Computed values

Ca2NH (space group R-3m) by LDA => calculated lowest direct band-gap energy E_dir 1.958 eV
BaClBr (space group Pnma) by DD-r2SCANH => calculated lowest direct band-gap energy E_dir 7.696 eV
Ca2GeS3 (space group P-3m1), keeping the Ca2SnS3 lattice by MS1 => calculated lowest direct band-gap energy E_dir 2.261 eV
MgCdO2 (space group R3m), +2.4% biaxial strain in the (0001) plane by B1WC => calculated lowest direct band-gap energy E_dir 1.996 eV
BaSrLaTaO6 (space group Cm) by DD-PBE0 => calculated lowest direct band-gap energy E_dir 6.011 eV
chalcopyrite CuGaS2 (space group I-42d), -1.5% biaxial strain in the (001) plane by GW (G0W0 from HSE06) => calculated lowest direct band-gap energy E_dir 2.164 eV [expt.: unstrained CuGaS2 (chalcopyrite, I-42d): band gap 2.4 eV (300 K)]
Ba3BeN2O (space group P4/mmm) by HSE06 => calculated lowest direct band-gap energy E_dir 1.495 eV, polycrystalline shear modulus in the Voigt-Reuss-Hill approximation 18.86 GPa, E_Hill 51.78 GPa, C11 111.4 GPa, C12 34.43 GPa, C13 45.94 GPa
rutile GeO2, +4.5% shear, axes [001] and [100] by HSE06 => calculated lowest direct band-gap energy E_dir 3.831 eV, strain-induced change in total energy 9.269 meV atom⁻¹, shear stress component 7.094 GPa [expt.: unstrained GeO2 (rutile, P42/mnm): band gap 4.68 eV (10 K, optical absorption)]
hexagonal CdSe, at 0.5 GPa by WC => calculated lowest direct band-gap energy E_dir 0.530 eV [expt.: CdSe (P63mc) at ambient pressure: band gap 1.74 eV (300 K)]
Li6NI3 (space group P-3m1) by HSE06 => calculated lowest direct band-gap energy E_dir 3.146 eV
SrSnO2 (space group Pmmn) by PBEsol+D3 => calculated lowest direct band-gap energy E_dir 1.237 eV
Cu2CdSiS2Se2 (space group Fmm2), at 2 GPa by HSE06 => calculated lowest direct band-gap energy E_dir 1.983 eV
Na2ScO6Cl (space group R-3) by evGW0@r2SCAN => calculated lowest direct band-gap energy E_dir 4.215 eV
K2InLiTeSe (space group I212121) by HSE06 => calculated lowest direct band-gap energy E_dir 0.810 eV
ordered MgAl1.5Ga0.5O4 (space group Cm) by DD-r2SCANH+SOC => calculated lowest direct band-gap energy E_dir 8.153 eV
ordered YSc0.5In0.5N2 (space group Cmmm), uniaxial strain ∥ [010]: -3% by RS-DDH => calculated lowest direct band-gap energy E_dir 1.504 eV